Crystal & Symmetry & Case & Method & Remark & Result & measured \\
\hline
orthorhombic RuRhPtAl3 & Amm2 & - & HSE12 & - & mean density of states in a window of roughly ±0.2 eV centred on EF 0.138 states/eV per atom & - \\
orthorhombic W2Ru3Ag3 & Amm2 & - & PBEsol & - & mean density of states in a window of roughly ±0.2 eV centred on EF 0.612 states/eV per atom; Voigt–Reuss–Hill shear modulus 93.11 GPa; modulus of elasticity (Hill average) 243.0 GPa; ν_VRH 0.305; vL (polycrystal) 4.911 km s⁻¹; transverse acoustic velocity vT in polycrystalline form 2.602 km s⁻¹ & - \\
1T-GeTe2 & P-3m1 & - & BEEF-vdW & - & atomic volume 29 Å³/atom & - \\
ScRhGe & P-62m & - & PBEsol+DMFT & - & highest long-lived on-site d-electron moment in the paramagnetic (PM) phase 0.025 μB; instantaneous d-shell moment (maximum over sites) 1.204 μB; quasiparticle mass renormalization 1.055 & - \\
tetragonal CsRbNa2Se2 & P4mm & - & r2SCAN+D3(BJ) & without LO-TO splitting & top zone-centre optical mode 200 1/cm & - \\
tetragonal Ca2PtN2 & I4/mmm & - & r²SCAN & - & basal-plane ρe-ph at room temperature 62.10 μΩ cm; e-ph resistivity at room temperature (I ∥ c) 17.48 μΩ cm; electron-phonon interaction constant lambda 0.240; electron MFP at room temperature 5.708 nm & - \\
hexagonal AlSb & P6_3/mmc & biaxial ε∥ = +2%, (0001) plane & PBEsol & - & mean density of states in a window of roughly ±0.2 eV centred on EF 0.372 states/eV per atom; mean magnitude of the group velocity on the Fermi surface 8.443 10⁵ m/s; mean biaxial stress (tension positive) 1.269 GPa & - \\
tetragonal BaRh2Ge2 & I4/mmm & - & PBEsol+DMFT & - & calculated VBM–CBM gap 0.0 eV & - \\
monoclinic InAlTe3 & P2_1/m & with the lattice vectors of BiAlTe3 & HSE06 & - & calculated minimum vertical band gap 1.323 eV & - \\
trigonal SrLaAu2P2 & P-3m1 & uniaxial strain ε = -3.6% along [11-20] & PET-OMAD-S (machine-learned potential) & - & energy relative to the unstrained structure 11.71 meV per atom; uniaxial stress (tension positive) -4.623 GPa & - \\
GeSb3 & R-3m & - & r²SCAN & without LO-TO splitting & top zone-centre optical mode 166 1/cm & - \\
tetragonal SrRhSn & P4/nmm & uniaxial strain ε = +1% along [110] & HSE06 & - & atomic volume 26 Å³/atom & - \\
rock-salt LaO & - & biaxial ε∥ = -1.5%, (001) plane & PBEsol & - & basal-plane ρe-ph at room temperature 13.85 μΩ cm; e-ph resistivity at room temperature (I ∥ c) 14.61 μΩ cm; electron-phonon interaction constant lambda 0.553; electron MFP at room temperature 6.427 nm & unstrained LaO (Fm-3m): electron–phonon coupling constant = 0.68 (polycrystal, by McMillan's formula, McMillan equation); unstrained LaO (NaCl type, Fm-3m): resistivity = 270 μΩ cm (300 K) \\
ZnTe & P6422 & +6.75% shear strain between [0001] and [1-100] & PBEsol & without LO-TO splitting & top zone-centre optical mode 209 1/cm & unstrained ZnTe (zinc blende, F-43m): highest zone-centre phonon = 177 cm⁻¹ (single crystal, 300 K, off-resonance Raman) \\
trigonal Ba2SrAl2MoO9 & P-3m1 & - & r2SCAN+D3(BJ)-ATM & - & static k value 33 & - \\
cubic Cu7Si & Fm-3m & uniaxial strain ε = +0.5% along [110] & PBEsol+D3(BJ) & - & mean density of states in a window of roughly ±0.2 eV centred on EF 0.274 states/eV per atom & - \\